Within DFT-PBEsol, dimagnesium plumbide [Fm-3m] (uniaxial [110] strain of +2%) is found to have an average DOS within approximately ±0.2 eV of the Fermi level of 0.106 states/eV per atom, an elastic strain energy of 1.693 meV/atom and a longitudinal stress in uniaxial tension (+) or compression (−) of 1.065 GPa.
CdZnTe2 [P3m1] (uniaxial [11-20] strain of -2%) was studied in rev-vdW-DF2, where its mean atomic volume equals 32.6 Å^3/atom.
Within DFT-PBEsol, Na5LiF6 [C2/m] is found to have a CBM effective mass of 0.58 m_e.
Within PET-MAD-S 1.6 (machine-learned potential), PtBiSb [R3] (-1.5% (0001) biaxial strain) is found to have an elastic strain energy of 5.680 meV/atom and a mean in-plane stress σ∥ (positive = tensile) of -2.540 GPa.
α-hafnium metal (+1.5% biaxial strain parallel to (10-10), zero out-of-plane strain) was studied in DFT-PBEsol, where its calculated bandgap energy equals 0.00 eV. Measurements on unstrained Hf (P63/mmc) find a band gap of 0 eV (a metal, no gap).
Within DFT (LDA), VCuI2F [P2/m] is found to have a calculated bandgap energy of 0.00 eV.
Within PET-OMAD-S+D3(BJ) (machine-learned potential), CuCaP [P-62m] is found to have a wavenumber of the lowest-lying optical phonon at the Brillouin zone centre (negative if imaginary) of 106.6 1/cm.
SnSi3O8 [Cmmm] (+1% (001) biaxial strain) was studied in rigid-ion Morse (force field), where its elastic strain energy equals 2.541 meV/atom and its mean in-plane stress σ∥ (positive = tensile) equals 4.330 GPa.
HfZr3O8 [Amm2] (-1% (001) biaxial strain) was studied in DFT-PBEsol, where its calculated bandgap energy equals 4.12 eV.
Within DFT-PBE, MgZnO2 [Pmn21] is found to have a density of 4.122 g cm⁻³ and a mean nearest-neighbor separation of 1.990 Å.
Within DFT (r2SCAN), Cr4Mn3AgO12 [Im-3] is found to have a largest atomic spin magnetic moment of 3.810 μ_B.
rhombohedral lanthanum gallium oxide was studied in revPBE, where its mean atomic volume equals 12.4 Å^3/atom. In the lab, it shows a volume of 11.91 Å³/atom (diffraction).
Within PET-OMat-S (machine-learned potential), HfCo6Ge6 [P6/mmm] (+2% uniaxial strain along [11-20]) is found to have a mean atomic volume of 13.3 Å^3/atom.
Within HSE06@PBE, palladium thiophosphate [P-3m1] ([1-100] axis strained by +3%, remaining dimensions unchanged) is found to have a calculated direct gap Eg,dir of 2.727 eV.
In3GaAs2Sb2 [Cm] (+1.2% biaxial strain in the (010) plane) was studied in DFT (LDA), where its mean atomic volume equals 29.6 Å^3/atom.
sodium metaantimonate [P4/mbm] was studied in DFT-PBEsol, where its static εr equals 16.9.